DFT results

Na2CuCl3 in I4/mmm by GGA-PBEsol → second-order elastic constant C33 75.51 GPa, second-order elastic constant C44 13.76 GPa, ν_VRH 0.299, longitudinal wave velocity of the polycrystalline aggregate 4.152 km/s, vt (polycrystal) 2.223 km/s, Debye temperature from elastic constants 274.2 K
TaFe4Au in F-43m by r²SCAN → DOS near EF (about ±0.2 eV) 0.884 states/eV per atom, spin polarization around the Fermi energy -44.73 %, largest atomic spin magnetic moment 2.630 Bohr magnetons
VCoGe in Pnma, (001) biaxial strain, ε = -1.6% by r²SCAN → calculated energy band gap 0.00 eV
C3H7NO2 in P-1, 1 GPa by DFT-LDA → electron effective mass 2.42 m0
MgIn2Se4 in P-42m by HSE → length of lattice vector a 5.818 Å, unit cell dimension c 5.953 Å, theoretical density 4.696 g/cm³, average nearest-neighbor distance ⟨dNN⟩ 2.590 Å
R-phase NiTi in P-3, +2.25% [0001]/[1-100] shear strain by HSE → DOS near EF (about ±0.4 eV) 0.725 states/eV per atom
Hf4Fe4Cu2Rh2AlIn3 in Fmm2, (001) biaxial strain, ε = +0.5% by HSE12s → net magnetization 0.34 μB per atom
PuGe3 in P4/mmm by r2SCAN-L (remark: doubtful: it includes the strain energy of another functional's geometry) → formation energy per atom -0.42 eV atom⁻¹
Co5Si6 in Immm by HSE → calculated energy band gap 0.00 eV
PdIn in C2/m by GGA-PBEsol → compression modulus 125 GPa
titanium orthosilicate in Cmmm by rigid-ion Morse (force field) (remark: without LO-TO splitting) → highest-frequency Γ mode without LO–TO splitting 953 1/cm
H4Pb2CuO4I2 in P4mm by LC-ωPBE → R(589 nm) 6.746 %, n(589 nm) 1.702, imaginary part of the refractive index at 589 nm 0.000, n(193 nm) 1.843, imaginary part of the refractive index at 193 nm 0.000
BaCaCdAs2 in Cmc21 by PET-MAD-S 1.6 (machine-learned potential) (remark: without LO-TO splitting) → highest-frequency Γ mode without LO–TO splitting 237 1/cm
La2SnN2Se2 in I4/mmm by MGGAC → electron effective mass 0.23 m0
YInSe3 in R3m by rev-vdW-DF2 → electron effective mass 0.18 m0
NbV5 in P-3m1 by r²SCAN → length of lattice vector a 4.307 Å, unit cell dimension c 5.266 Å, theoretical density 6.822 g/cm³, average nearest-neighbor distance ⟨dNN⟩ 2.556 Å, shortest Nb–X distance (X in the first shell) 2.633 Å, maximum distance from Nb to its first-shell neighbors 2.652 Å
Cs2TaCl6 in P-3m1 by MS-PBEl → atomic volume 35.3 Å³ per atom [measured: Cs2TaCl6 (Fm-3m): volume = 30.10 Å³/atom (200 K, diffraction)]
RhRu5 in Cmmm by mBEEF → DOS near EF (about ±0.2 eV) 0.998 states/eV per atom
CBr2Se4 in Pna21, ε = +1.5% along [010], all other strain components zero by r2SCAN+D3(BJ) (remark: doubtful: it relaxed to a cell whose proportions differ from the given one's by over 8%) → harmonic mean of the directional hole effective masses 2.808 m0, elastic strain energy 0.293 meV atom⁻¹, tension-positive uniaxial stress 0.225 GPa
C12H12CrO6 in R3, 0.5 GPa by PET-OMAD-S+D3(BJ) (machine-learned potential) (remark: without LO-TO splitting) → highest-frequency Γ mode without LO–TO splitting 3105 1/cm
Mg2Y3 in P4/mmm, 6 GPa by HSE12s → DOS near EF (about ±0.2 eV) 0.933 states/eV per atom
cadmium oxide in Fm-3m, -3% strain applied along the [001] axis by optB88-vdW → atomic volume 13.4 Å³ per atom [measured: unstrained CdO (Fm-3m): volume = 12.95 Å³/atom (diffraction)]
RuCo3Ge3Si in R3 by optB86b-vdW → DOS near EF (about ±0.2 eV) 0.647 states/eV per atom, spin polarization around the Fermi energy -40.05 %, largest atomic spin magnetic moment 0.273 Bohr magnetons
Ta2IrCo3Ni2 in Cmmm by MACE-MPA-0 (machine-learned potential) → minimum optical phonon frequency ω_min at the Γ point (imaginary modes negative) 108.6 1/cm